Computed values

crystal & space group & case & experiment & functional & remark & compression modulus [GPa] \\
\hline
tetragonal PtS & - & at 5 GPa & - & PET-OMAD-S (machine-learned potential) & - & 152 \\
zinc-blende GaSb & F-43m & - & bulk modulus = 57.92 GPa & PBEsol & - & 51 \\
rock-salt CaS & - & - & bulk modulus = 64 GPa & PBEsol & - & 62 \\
Pb$_{2}$MoWO$_{8}$ & I$\bar{4}$ & - & - & LDA & - & 85 \\
ZrHf3N4 & Pm-3m & - & - & PET-OMAD-S (machine-learned potential) & - & 263 \\
rock-salt LuN & - & - & - & PET-OMAD-S (machine-learned potential) & - & 154 \\
Ge3Si5 & P-4m2 & - & - & PET-OMAD-S (machine-learned potential) & - & 80 \\
AlNbC$_{2}$ & P$\bar{6}$m2 & - & - & r2SCAN & - & 228 \\
K$_{4}$BrF$_{3}$ & Pm$\bar{3}$m & - & - & PET-OMAD-S (machine-learned potential) & - & 22 \\
Nb & - & at 6 GPa & Nb (Im-3m) at ambient pressure: bulk modulus = 170 GPa (polycrystal, 293 K) & PBEsol & - & 203 \\
RuMoCSi & P3m1 & - & - & PBEsol & - & 261 \\
defect chalcopyrite ZnGa$_{2}$S$_{4}$ & I$\bar{4}$ & - & - & PET-OMAD-S (machine-learned potential) & - & 46 \\
AlB2-type VB$_{2}$ & - & - & bulk modulus = 262 GPa (high-pressure X-ray diffraction) & PBE & - & 284 \\
SnSi$_{3}$ & P3m1 & +1% isotropic strain within the (0001) plane & - & PBEsol & - & 68 \\
MoAl$_{5}$ & P6$_{3}$22 & - & - & PET-OMAD-S (machine-learned potential) & - & 127 \\
MgZnSSe & Pmm2 & +0.8% isotropic strain within the (010) plane & - & PBEsol & - & 59 \\
Sc3PbSe4 & Pm-3m & - & - & PBE & - & 69 \\
Ga3P2N & P3m1 & - & - & PBEsol & - & 99 \\
InAl$_{3}$As$_{4}$ & P$\bar{4}$3m & - & - & PET-OMAD-S (machine-learned potential) & - & 63 \\
Na$_{2}$HgS$_{2}$ & I4/mmm & - & - & SevenNet-0 (machine-learned potential) & doubtful: the cell is unstable against strain in DFT & 21 \\
TaNbC & P3m1 & - & - & PBEsol & - & 253 \\
MoSiAs & P4/nmm & - & - & PBEsol & - & 177 \\
In4P3As & R3m & - & - & PBEsol & - & 64 \\
ZnCd$_{3}$Se$_{4}$ & Cm & - & - & PET-OMAD-S (machine-learned potential) & - & 53 \\